1. B2 TiPt [Pm-3m]: EAM (force field) mean atomic volume 17 Å3/atom [expt.: volume 16.26 Å³/atom (diffraction)]
2. monoclinic Cr3MnS4 [P2/m, No. 10]: DFT (PBEsol) (remark: not the ground state) mean atomic volume 13 Å3/atom
3. CoPtNi [Imm2]: DFT (PBE) mean atomic volume 13 Å3/atom
4. orthorhombic CdCoF4 [Cmmm, No. 65]: PBE+U mean atomic volume 14 Å3/atom
5. orthorhombic W2MoO9 [Cmmm, No. 65], uniaxial strain ∥ [010]: -1%: PET-MAD-S 1.6 (machine-learned potential) mean atomic volume 15 Å3/atom
6. rhombohedral WS2, under 3 GPa: PBE+D3(BJ) mean atomic volume 17 Å3/atom [expt.: WS2 (R3m) at ambient pressure: volume 17.74 Å³/atom (diffraction)]
7. CSi5 [P3m1]: rSCAN mean atomic volume 17 Å3/atom
8. rhombohedral AlBAs2 [R3m, No. 160], uniaxial strain ∥ [0001]: +1.5%: DFT (LDA) mean atomic volume 18 Å3/atom
9. rhombohedral Pb2CGe [R3m, No. 160]: WC mean atomic volume 26 Å3/atom
10. NbSi3C2Ge2 [Amm2], at 10 GPa: DFT (PBEsol) mean atomic volume 15 Å3/atom
11. trigonal InGaP2 [P3m1, No. 156], uniaxial strain ∥ [11-20]: +3%: DFT (PBEsol) mean atomic volume 23 Å3/atom
12. SnSi7 [P-43m]: GFN1-xTB (tight binding) mean atomic volume 23 Å3/atom
13. LaBiAl2O6 [P4/mmm]: DFT (LDA) mean atomic volume 10 Å3/atom
14. rhombohedral AgAu [R-3m, No. 166]: DFT (r2SCAN) mean atomic volume 17 Å3/atom
15. In2GaNAs2 [P3m1], at 4.5 GPa: r2SCAN+rVV10 mean atomic volume 21 Å3/atom
16. B1 HfN, uniaxial strain ∥ [001]: -3%: DFT (PBEsol) mean atomic volume 11 Å3/atom [expt.: unstrained HfN (Fm-3m): volume 11.53 Å³/atom (diffraction)]
17. rhombohedral NiSnSb2 [R3m, No. 160]: PET-OMat-S (machine-learned potential) mean atomic volume 29 Å3/atom
18. tetragonal Fe3Ni2Co3Ga2 [P4mm, No. 99]: MACE-MPA-0 (machine-learned potential) mean atomic volume 12 Å3/atom
19. triclinic GeSiO4 [P1, No. 1], P1-ordered, unlike-pair fraction 50%: SevenNet-l3i5 (machine-learned potential) (remark: doubtful: the cells may differ in a second way, such as a distortion that only some of them made, so their differences needn't come from the stated change) mean atomic volume 16 Å3/atom
20. MgZn5O6 [R3], +2% biaxial strain in the (0001) plane: rigid-ion Morse (force field) mean atomic volume 12 Å3/atom
21. Sn3Si4Ge7 [R3m], R3m order with 14% unlike pairs: DFT (PBEsol) mean atomic volume 24 Å3/atom
22. monoclinic MoFeB8 [C2/m, No. 12], uniaxial strain ∥ [010]: -2.25%: DFT (PBE) mean atomic volume 8 Å3/atom
23. orthorhombic Si2GeO6 [C222, No. 21]: PET-OMat-S+D3(BJ) (machine-learned potential) mean atomic volume 15 Å3/atom
24. monoclinic Sn2GeSiO8 [P2/m, No. 10], (001) plane strained biaxially by +1.5%: PET-MAD-S 1.6 (machine-learned potential) mean atomic volume 10 Å3/atom
25. Ta5HfC3Si3 [Cm]: SevenNet-0 (machine-learned potential) mean atomic volume 14 Å3/atom
26. cubic Au4Al5Ga3 [P-43m, No. 215]: MACE-MPA-0 (machine-learned potential) mean atomic volume 19 Å3/atom
27. hexagonal Fe5Si3 [P63/mcm, No. 193]: PET-OMat-S (machine-learned potential) mean atomic volume 11 Å3/atom [expt.: volume 11.58 Å³/atom (diffraction)]
28. tetragonal Sb2S2Te [I4/mmm, No. 139]: DFT (PBEsol) mean atomic volume 25 Å3/atom
29. tetragonal Ge2Si [I-4m2, No. 119], (001) plane strained biaxially by -1%: Tersoff (force field) mean atomic volume 21 Å3/atom
30. orthorhombic WMoSi4 [Cmme, No. 67]: CHGNet 0.3.0 (machine-learned potential) mean atomic volume 14 Å3/atom
31. SbSe [Fm-3m]: LAK mean atomic volume 28 Å3/atom
32. Mg3Zn4O7 [R3m], R3m order with 14% unlike pairs: DFT (PBE) mean atomic volume 12 Å3/atom